DFT-PBEsol gives zinc silicon nitride (space group #156) (remark: doubtful) an average electronic part of the relative permittivity of 5.983 and a static refractive index n(0) averaged over directions of 2.446. Experiment gives ZnSiN2 (Pna21) a refractive index of 2.205 (film, at 676.4 nm, along c, TE max guided mode, assumed to be n_z).
DFT-r2SCAN predicts that a neutral zirconium vacancy defect in C49 zirconium disilicide (54-atom simulation cell, Si-rich chemical potentials) has a formation energy E_f of 1.8 eV.
DFT-HSE06 predicts that α-PbO2-type titanium(IV) oxide(001) (9.8 Å slab) has a calculated band-gap energy of 4.0 eV. In experiments on TiO2 (Pbcn), the band gap is 3.18 eV (powder, nanostructure, valence-loss EELS and UV-VIS diffuse reflectance).
DFT-r2SCAN predicts that B19 IrMo (space group #51) (remark: doubtful: it includes the strain energy of another functional's geometry) has an E_f of -0.3 eV per atom.
PBE+D3(BJ) gives ZrTiTe4 (space group P2/m) an E_f of -0.8 eV per atom.
DFT-PBEsol predicts that Bi2Ir(010) (space group #14) (10.2 Å slab) has a calculated band-gap energy of 0.0 eV. Measurements on bulk Bi2Ir (monoclinic, P21/c) find a band gap of 0 eV (a metal, no gap).
DFT-PBE gives ordered In0.25Ga0.75Sb0.25As0.75 (space group #38) a B0 of 52 GPa.
DFT (LDA) predicts that neutral interstitial iodine in thallium monoiodide (space group #139) (32-atom simulation cell, +1% equibiaxial strain parallel to (001)) (remark: doubtful) has a net magnetic moment of the simulation cell (spin only) of 0.000 μB and a highest spin moment of any atom of 0.000 μB.